HSE12s gives tetragonal Hf-Os-Co compound Hf5Os4Co (#123) a V/N of 16.8 Å³/atom. DFT-PBEsol gives orthorhombic Rh-Cu compound Rh5Cu2 (#71) a V/N of 13.0 Å³/atom. DFT-PBEsol predicts that trigonal Al2AsBN2 (#156) has a V/N of 11.7 Å³/atom. r2SCAN+SOC predicts that Ti3GaC (Pm-3m) (-1.5% biaxial strain in the (001) plane) has a V/N of 13.9 Å³/atom. MACE-MPA-0 (machine-learned potential) gives orthorhombic TlPbI3 (thallium lead triiodide) (#63) a V/N of 43.8 Å³/atom. When it is measured, the volume is 40.81 Å³/atom (diffraction). DFT-r2SCAN gives orthorhombic niobium molybdenum oxide Nb2MoO8 (#35) (+1% (001) biaxial strain) a V/N of 14.2 Å³/atom. DFT-HSE06 gives Ge3Sn2SeTe4 (Imm2) (+2% biaxial strain in the (001) plane) a V/N of 29.4 Å³/atom. rVV10 predicts that monoclinic C14H8O2 (#14) (under 0.5 GPa pressure) has a V/N of 9.2 Å³/atom. Measurements on C14H8O2 (P21/c) at ambient pressure find a volume of 9.75 Å³/atom (162 K, diffraction). DFT-PBEsol predicts that tetragonal Sc-Ag-Cd compound Sc5Ag4Cd (#123) has a V/N of 19.7 Å³/atom. DFT-PBEsol gives orthorhombic PSiTe2Y4 (#74) a V/N of 25.7 Å³/atom. DFT-r2SCAN gives monoclinic lithium magnesium tin sulfide Li2MgSnS4 (#7) a V/N of 22.2 Å³/atom. DFT (LDA) gives rock-salt stannous selenide (#225) a V/N of 25.5 Å³/atom. Experimentally, it has a volume of 27.27 Å³/atom (diffraction). PET-OMat-S (machine-learned potential) gives tetragonal barium aluminum tin oxide BaAl2SnO6 (#123) a V/N of 11.1 Å³/atom. DFT-PBEsol predicts that tetragonal Fe-Pt-Ni compound FePt6Ni (#123) (+1% (001) biaxial strain) has a V/N of 14.2 Å³/atom. DFT-HSE06 gives orthorhombic CHf3N3Nb (#38) a V/N of 11.5 Å³/atom. SevenNet-0 (machine-learned potential) gives wurtzite gallium monophosphide a V/N of 20.9 Å³/atom. Measurements on GaP (F-43m) find a volume of 20.24 Å³/atom (diffraction). rMS-RPBEl gives cubic sodium gold titanium telluride NaAu3TiTe4 (#215) a V/N of 30.3 Å³/atom. DFT-r2SCAN predicts that tetragonal Sc-Ta-Ru-In compound ScTaRuIn (#99) has a V/N of 18.7 Å³/atom. Tersoff (force field) predicts that Si2C3 (C2/m) (+2% uniaxial strain along [100]) (remark: doubtful: it relaxed to a cell whose proportions differ from the given one's by over 8%) has a V/N of 9.7 Å³/atom. DFT-PBEsol predicts that rhombohedral Ga (elemental gallium) (#166) has a V/N of 17.7 Å³/atom. In experiments on Ga (Cmcm), the volume is 18.68 Å³/atom (257 K, diffraction). PET-OMat-S (machine-learned potential) predicts that beta-manganese(IV) oxide has a V/N of 9.8 Å³/atom. Measurements on it find a volume of 9.21 Å³/atom (diffraction). DFT (LDA) predicts that orthorhombic CClN (#59) (under 3 GPa pressure) has a V/N of 15.0 Å³/atom. In experiments on CClN (Pmmn) at ambient pressure, the volume is 21.63 Å³/atom (diffraction). PET-OMat-S (machine-learned potential) gives orthorhombic calcium cobalt copper oxide Ca2Co2CuO5 (#38) (-1% (001) biaxial strain) a V/N of 12.2 Å³/atom. DFT-PBEsol predicts that hexagonal zinc telluride (#186) (uniaxial strain ∥ [11-20]: +1%) has a V/N of 27.9 Å³/atom. In the lab, unstrained ZnTe (P63mc) shows a volume of 27.59 Å³/atom (diffraction).